Crystal, Symmetry, System, lab value, Method, Result
tetragonal Mg2AsH, P4/mmm, -, -, PBEsol, elastic modulus C33 156.2 GPa; elastic modulus C44 26.15 GPa; Poisson's ratio (Hill) 0.229; longitudinal wave velocity of the polycrystalline aggregate 6.004 km/s; transverse acoustic velocity v_T in polycrystalline form 3.558 km/s; Debye temperature from elastic constants 464.7 K
trigonal InGaAlN3, P3m1, -, -, PBE, elastic modulus C33 343.2 GPa; elastic modulus C44 66.98 GPa; Poisson's ratio (Hill) 0.278; Vickers hardness H_V from an empirical formula 12.28 GPa; longitudinal wave velocity of the polycrystalline aggregate 6.930 km/s; transverse acoustic velocity v_T in polycrystalline form 3.846 km/s
CaYSbS, P4/mmm, -, -, PBEsol, elastic modulus C33 140.6 GPa; elastic modulus C44 29.57 GPa
1T-tin diselenide, -, -, -, PBE+D3(BJ), elastic modulus C33 30.83 GPa; elastic modulus C44 10.75 GPa; Poisson's ratio (Hill) 0.260
CdZnSSe, R3m, -, -, PBE, elastic modulus C33 99.40 GPa; elastic modulus C44 18.60 GPa
rhombohedral ordered TlCl0.5Br0.5, R-3m, -, -, PBEsol, elastic modulus C33 25.89 GPa; elastic modulus C44 14.82 GPa; Poisson's ratio (Hill) 0.349; longitudinal wave velocity of the polycrystalline aggregate 2.220 km/s; transverse acoustic velocity v_T in polycrystalline form 1.069 km/s; Debye temperature from elastic constants 111.1 K
wurtzite aluminum arsenide, -, -, "AlAs (F-43m): Poisson's ratio 0.27, Knoop hardness 5 GPa, longitudinal speed of sound 5.7 km/s (approximate, derived from GaAs/AlAs superlattice line frequencies with elastic model, along growth axis, Raman folded acoustic phonons)", RPBE, elastic modulus C33 135.3 GPa; elastic modulus C44 31.81 GPa; Poisson's ratio (Hill) 0.250; Vickers hardness H_V from an empirical formula 5.771 GPa; longitudinal wave velocity of the polycrystalline aggregate 5.713 km/s; transverse acoustic velocity v_T in polycrystalline form 3.300 km/s
tetragonal ordered Mg0.5Hg0.5Se, P-4m2, cell parameters taken from CdHgSe2, -, PBE, elastic modulus C33 45.78 GPa; elastic modulus C44 20.87 GPa; Poisson's ratio (Hill) 0.304; longitudinal wave velocity of the polycrystalline aggregate 3.230 km/s; transverse acoustic velocity v_T in polycrystalline form 1.715 km/s; Debye temperature from elastic constants 182.9 K
hexagonal indium arsenide, P6_3mc, cell parameters taken from InP, "unstrained InAs (F-43m): Poisson's ratio 0.28 (polycrystal), longitudinal speed of sound 4.35 km/s, transverse speed of sound 2.35 km/s; unstrained InAs (sphalerite, F-43m): Debye temperature 249 K", LDA, elastic modulus C33 156.1 GPa; elastic modulus C44 20.14 GPa; Poisson's ratio (Hill) 0.382; longitudinal wave velocity of the polycrystalline aggregate 4.477 km/s; transverse acoustic velocity v_T in polycrystalline form 1.955 km/s; Debye temperature from elastic constants 225.4 K
hexagonal zinc selenide, P6_3mc, cell parameters taken from ZnS, -, LDA, elastic modulus C33 208.1 GPa; elastic modulus C44 19.58 GPa
hexagonal Cs3AgO, P6_3/mmc, -, -, LDA, elastic modulus C33 34.84 GPa; elastic modulus C44 1.87 GPa; Poisson's ratio (Hill) 0.326; longitudinal wave velocity of the polycrystalline aggregate 2.038 km/s; transverse acoustic velocity v_T in polycrystalline form 1.037 km/s; Debye temperature from elastic constants 105.5 K
tetragonal KNaTa2O6, P4/mmm, -, -, PBE, elastic modulus C33 428.9 GPa; elastic modulus C44 82.66 GPa
trigonal TaSiC2, P3m1, -, -, r²SCAN, elastic modulus C33 426.6 GPa; elastic modulus C44 60.30 GPa; Poisson's ratio (Hill) 0.296; longitudinal wave velocity of the polycrystalline aggregate 6.647 km/s; transverse acoustic velocity v_T in polycrystalline form 3.577 km/s; Debye temperature from elastic constants 516.4 K
tetragonal Ba2GaTaO6, P4/mmm, -, -, PBE, elastic modulus C33 185.3 GPa; elastic modulus C44 99.17 GPa; Poisson's ratio (Hill) 0.235; longitudinal wave velocity of the polycrystalline aggregate 5.947 km/s; transverse acoustic velocity v_T in polycrystalline form 3.502 km/s; Debye temperature from elastic constants 483.4 K
trigonal indium oxide, P-3m1, -, -, PBEsol, elastic modulus C33 128.1 GPa; elastic modulus C44 61.74 GPa
tetragonal Ga3AsSb2, I-4m2, -, -, r2SCAN+D3(BJ)-ATM, elastic modulus C33 96.57 GPa; elastic modulus C44 47.93 GPa
rutile germanium dioxide, P4_2/mnm, -, "C33 599.4 GPa (rutile structure, 298 K), C44 161.5 GPa (rutile structure, 298 K), Poisson's ratio 0.256 (rutile, 293 K, Hill average of single-crystal elastic constants, ultrasonic pulse), longitudinal speed of sound 8.56 km/s (rutile, 298 K), transverse speed of sound 4.9 km/s (rutile, 298 K), Debye temperature 773.3 K (rutile, 293 K, from elastic constants, Hill average of single-crystal elastic constants, ultrasonic pulse)", LDA, elastic modulus C33 564.4 GPa; elastic modulus C44 152.4 GPa; Poisson's ratio (Hill) 0.262; longitudinal wave velocity of the polycrystalline aggregate 8.380 km/s; transverse acoustic velocity v_T in polycrystalline form 4.759 km/s; Debye temperature from elastic constants 751.8 K
2H-silicon carbide, P6_3mc, -, "SiC (phase not stated): Poisson's ratio 0.19 (ceramic, sintered), longitudinal speed of sound 13.06 km/s (approximate), transverse speed of sound 7485 m/s (ceramic); SiC (α, P63mc): Vickers hardness 2400 kgf/mm² (pressureless-sintered dense commercial ceramic)", PBEsol, elastic modulus C33 542.7 GPa; elastic modulus C44 148.6 GPa; Poisson's ratio (Hill) 0.178; Vickers hardness H_V from an empirical formula 27.61 GPa; longitudinal wave velocity of the polycrystalline aggregate 12.08 km/s; transverse acoustic velocity v_T in polycrystalline form 7.561 km/s
β-InSe, P63/mmc, at 2 GPa, -, PBE+D3(BJ), elastic modulus C33 68.58 GPa; elastic modulus C44 13.34 GPa
1T-tantalum diselenide, -, -, -, rVV10, elastic modulus C33 52.49 GPa; elastic modulus C44 13.99 GPa
wurtzite cadmium selenide, P6_3mc, -, "C33 83.6 GPa (single crystal, 298 K), C44 13 GPa, Poisson's ratio 0.37, longitudinal speed of sound 3.86 km/s (single crystal, 300 K, piezoelectrically active mode), transverse speed of sound 1540 m/s (hexagonal, class 6mm, piezoelectrically stiffened shear mode v4D), Debye temperature 181 K", PBE, elastic modulus C33 74.94 GPa; elastic modulus C44 12.86 GPa; Poisson's ratio (Hill) 0.352; longitudinal wave velocity of the polycrystalline aggregate 3.486 km/s; transverse acoustic velocity v_T in polycrystalline form 1.666 km/s; Debye temperature from elastic constants 180.4 K
rhombohedral Sr2F3Cl, R3m, -, -, PBEsol, elastic modulus C33 63.11 GPa; elastic modulus C44 12.68 GPa; Poisson's ratio (Hill) 0.314; longitudinal wave velocity of the polycrystalline aggregate 4.281 km/s; transverse acoustic velocity v_T in polycrystalline form 2.231 km/s; Debye temperature from elastic constants 275.8 K
PbZn2SSe2, P-3m1, -, -, PBE, elastic modulus C33 113.0 GPa; elastic modulus C44 29.07 GPa
trigonal NbSnS4, P-3m1, -, -, r2SCAN+rVV10, elastic modulus C33 36.44 GPa; elastic modulus C44 11.94 GPa; Poisson's ratio (Hill) 0.231
tetragonal Ba2TiNbO6, P4/mmm, -, -, PBEsol, elastic modulus C33 333.3 GPa; elastic modulus C44 102.9 GPa
Cu2InAlO4, P-3m1, -, -, PBE, elastic modulus C33 407.5 GPa; elastic modulus C44 25.46 GPa; Poisson's ratio (Hill) 0.349; longitudinal wave velocity of the polycrystalline aggregate 5.944 km/s; transverse acoustic velocity v_T in polycrystalline form 2.864 km/s; Debye temperature from elastic constants 416.1 K
rhombohedral potassium hexafluoroarsenate, -, -, -, r²SCAN, elastic modulus C33 48.64 GPa; elastic modulus C44 9.04 GPa; Poisson's ratio (Hill) 0.268; longitudinal wave velocity of the polycrystalline aggregate 3.365 km/s; transverse acoustic velocity v_T in polycrystalline form 1.894 km/s; Debye temperature from elastic constants 262.8 K
trigonal Pb3S2Se, P-3m1, -, -, LDA, elastic modulus C33 88.23 GPa; elastic modulus C44 55.23 GPa; Poisson's ratio (Hill) 0.266; longitudinal wave velocity of the polycrystalline aggregate 3.673 km/s; transverse acoustic velocity v_T in polycrystalline form 2.073 km/s; Debye temperature from elastic constants 230.8 K
hexagonal AuAg2In, P-6m2, -, -, PBEsol, "elastic modulus C33 157.1 GPa; elastic modulus C44 29.06 GPa; Drude ħω_p (rms average over x, y and z) 7.234 eV; Drude ħω_p (ab-plane component) 7.214 eV; bare c-axis plasma frequency ω_p,c 7.275 eV; product of resistivity and electron mean free path, averaged over directions 11.21 10⁻¹⁶ Ω m²"
rhombohedral ordered Ge0.9Sn0.1, R3m, -, -, GFN1-xTB (tight binding), elastic modulus C33 121.0 GPa; elastic modulus C44 28.21 GPa; Poisson's ratio (Hill) 0.309; Vickers hardness H_V from an empirical formula 4.464 GPa; longitudinal wave velocity of the polycrystalline aggregate 4.571 km/s; transverse acoustic velocity v_T in polycrystalline form 2.404 km/s
rutile magnesium fluoride, -, -, "C33 201 GPa (single crystal), C44 56.5 GPa (single crystal)", PBEsol, elastic modulus C33 201.2 GPa; elastic modulus C44 53.41 GPa
trigonal Cd2SnSe3, P-3m1, -, -, PBE, elastic modulus C33 83.96 GPa; elastic modulus C44 27.12 GPa; Poisson's ratio (Hill) 0.309; longitudinal wave velocity of the polycrystalline aggregate 3.725 km/s; transverse acoustic velocity v_T in polycrystalline form 1.959 km/s; Debye temperature from elastic constants 223.2 K